DFT results

[PBEsol] alpha-Ti in P63/mmc, -0.5% biaxial strain in the (0001) plane: mean atomic volume = 17 Å^3/atom [measured: unstrained Ti (P63/mmc): volume 17.66 Å³/atom (diffraction)]
[WC] w-BAs, biaxially strained by +2% in the (0001) plane: theoretical direct band gap = 1.668 eV [measured: unstrained BAs (F-43m): smallest direct gap 4.12 eV (298 K, ellipsometry)]